With PBE+D3(BJ), we obtain for a 2D form of 2H-VS₂ in P6₃/mmc (1L) an E_vac − E_VBM of 5.9 eV.
With hybrid DFT (HSE06), we obtain for a neutral S-on-Mo antisite in a sheet of MoS2 (under -2.4% of biaxial strain in its plane, 36-atom cell) an E_vac − E_VBM of 5.8 eV.
Calculations on the (11-20) surface of Na3Cl2I in P-3m1 (8.5 Å film) with vdW-DF2 yield an E_vac − E_VBM of 5.7 eV.
With PBE0@PBE, we obtain for a (010) slab of α-PbO2-type GeO₂ (10.8 Å thin film) an E_vac − E_VBM of 9.5 eV.
Calculations on a (100) slab of ordered In₀.₅Ga₀.₅S in Pmn2₁ (7.6 Å thin film) with HSEsol yield an E_vac − E_VBM of 6.3 eV.
Calculations on a 2D form of PtSn₂S₂Se₄ in Cm (2-layer) with DFT (PBE) (remark: doubtful) yield an E_vac − E_VBM of 5.7 eV.
Calculations on a (11-20) slab of AlInCTe in R3m (3.6 Å thin film) with PBE+D4 yield an E_vac − E_VBM of 5.0 eV.
With hybrid DFT (HSE06), we obtain for a (11-20) thin film of CdSiP₂ (around 8 Å in thickness, indices relative to the ordered structure's axes, outermost P exchanged for As) an E_vac − E_VBM of 5.4 eV.
With HSE06@PBE, we obtain for a 2D form of alpha-GeSe in Pnma (1L) an E_vac − E_VBM of 4.7 eV. Experiment gives GeSe (orthorhombic layered, Pnma) an ionisation energy of 5.48 eV (XPS).
Calculations on a (110) slab of zincblende CdTe in F-43m (7.0 Å thin film) with PBE0@PBE yield an E_vac − E_VBM of 6.1 eV. As measured, it has an ionisation energy of 5.8 eV ((110) face).
Calculations on a (0001) slab of B₆P in R-3m (7.9 Å thin film) with DFT-LDA yield an E_vac − E_VBM of 5.6 eV.
Calculations on a (110) slab of zincblende Si₀.₅Ge₀.₅ in F-43m (H-passivated thin film, t = 4.0 Å) with DFT-LDA yield an E_vac − E_VBM of 5.2 eV.